Calculated properties

PbO2 (I41/amd), +2% biaxial strain in the (100) plane by DFT-r2SCAN → cell volume per atom 16.4 Å3/atom; vs experimental value: unstrained PbO2 (P42/mnm): volume = 13.88 Å³/atom (diffraction)
RuGe4 (#152) by DFT-PBEsol → cell volume per atom 17.1 Å3/atom
Mg2Ta2O7 (#12) by MACE-MPA-0 (machine-learned potential) → cell volume per atom 14.1 Å3/atom
C5H5FIN (#11) by PET-MAD-S 1.6+D3(BJ) (machine-learned potential) (remark: doubtful: it relaxed to a cell whose proportions differ from the given one's by over 8%) → cell volume per atom 13.6 Å3/atom
Os3Al (Fm-3m) by DFT-PBEsol → cell volume per atom 14.0 Å3/atom
BaB2O4 (R3c), +1% uniaxial strain along [0001] by PET-OMat-S (machine-learned potential) → cell volume per atom 14.5 Å3/atom; vs experimental value: unstrained BaB2O4 (R3c): volume = 13.85 Å³/atom (173 K, diffraction)
CoPt2Cu2 (P-3m1) by DFT-r2SCAN → cell volume per atom 13.3 Å3/atom
Li2AgIn (F-43m) by WC → cell volume per atom 17.1 Å3/atom; vs experimental value: volume = 17.74 Å³/atom (diffraction)
TaNb2MoS8 (#25), +1% uniaxial strain along [100] by r2SCAN+D3(BJ) → cell volume per atom 19.2 Å3/atom
PdHgIn4 (#123) by PET-OMat-S (machine-learned potential) → cell volume per atom 25.9 Å3/atom
Ge3Sn2SeTe4 (#44) by DFT-r2SCAN → cell volume per atom 29.1 Å3/atom
D022 TaAl3 by TPSS → cell volume per atom 15.7 Å3/atom; vs experimental value: volume = 15.75 Å³/atom (293 K, diffraction)
Ti2SiSbTe2 (P-4m2) by optB88-vdW → cell volume per atom 21.1 Å3/atom
Ta3NbMo2 (#139), I4/mmm order with 67% unlike pairs by TM → cell volume per atom 17.0 Å3/atom
Ge2BiO3 (#12) by rev-vdW-DF2 → cell volume per atom 17.3 Å3/atom
Hf4AlC3 (#194), -0.5% biaxial strain in the (11-20) plane by DFT-PBEsol → cell volume per atom 14.3 Å3/atom
Ta2MoSe2Te4 (#156) by rev-vdW-DF2 → cell volume per atom 25.4 Å3/atom
TaAs (#109) by DFT-PBEsol → cell volume per atom 17.0 Å3/atom
In3N2P (#36) by DFT-r2SCAN → cell volume per atom 18.4 Å3/atom
HfSn3S4Se4 (#6) by r2SCAN+rVV10 → cell volume per atom 24.8 Å3/atom
MgSn2PbTe4 (P2/m) by DFT-HSE06 → cell volume per atom 31.4 Å3/atom
TaPt2Ni (#139), +1% uniaxial strain along [001] by DFT-r2SCAN → cell volume per atom 14.6 Å3/atom
Pt3AgIn2 (#123) by DFT-PBEsol → cell volume per atom 16.8 Å3/atom
Cd2ZnS3 (#9) by DFT-PBEsol → cell volume per atom 22.8 Å3/atom